Computed values

2H-SnS2 (space group P-3m1) | PBE+D3(BJ) | elastic constant C13: 13.81 GPa | elastic constant C33: 29.63 GPa | elastic constant C44: 11.15 GPa | Poisson's ratio (Hill average): 0.234 [measured: C33 = 39 GPa (2H (also labelled 1T), trigonal berndtite, single crystal, 295 K, rho*v_L^2 from time-domain Brillouin scattering velocity)]
rhombohedral ordered In0.5Ga0.5P0.5As0.5 (space group R3m) | PET-OMAD-S (machine-learned potential) | shear modulus (Hill average): 32.88 GPa | Young's modulus (Hill average): 84.00 GPa | elastic constant C11: 114.2 GPa | elastic constant C12: 41.25 GPa | elastic constant C13: 32.10 GPa | elastic constant C33: 126.5 GPa
tetragonal gallium aluminum arsenide GaAl2As3 (space group I-4m2) | PET-MAD-S 1.6 (machine-learned potential) | volume: 22.9 Å³/atom
orthorhombic ordered Sn0.5Ge0.5O2 (space group Cmmm) | PBEsol | hole mass (harmonic mean over directions): 1.369 m_e | shear modulus (Hill average): 104.6 GPa | Young's modulus (Hill average): 269.1 GPa | Poisson's ratio (Hill average): 0.287 | longitudinal speed of sound in a polycrystal: 7.307 km/s
fluorite CdF2 (space group Fm-3m) | PBEsol | lowest optical phonon at the zone centre (negative if imaginary): 218.0 cm⁻¹ | mean lattice thermal conductivity at 300 K: 3.783 W/(m K) | mean lattice thermal conductivity at 300 K with a single isotope of each element: 3.792 W/(m K) [measured: thermal conductivity = 4.3 W/(m K) (300 K)]
fcc Cu | rev-vdW-DF2 | bulk modulus: 139 GPa [measured: bulk modulus = 140 GPa (fcc)]
trigonal VWCN (space group P3m1) | r2SCAN | density of states within about 0.2 eV of the Fermi level: 0.165 states/eV per atom | mean Fermi velocity: 2.953 10⁵ m/s | Drude plasma energy (mean over directions): 1.949 eV | Drude plasma energy (in the basal plane): 2.009 eV | Drude plasma energy (along c): 1.825 eV | resistivity times mean free path, ρλ (mean over directions): 40.60 10⁻¹⁶ Ω m²
zinc-blende InP (space group F-43m) | HSE06 | calculated band gap: 1.51 eV [measured: band gap = 1.35 eV (300 K)]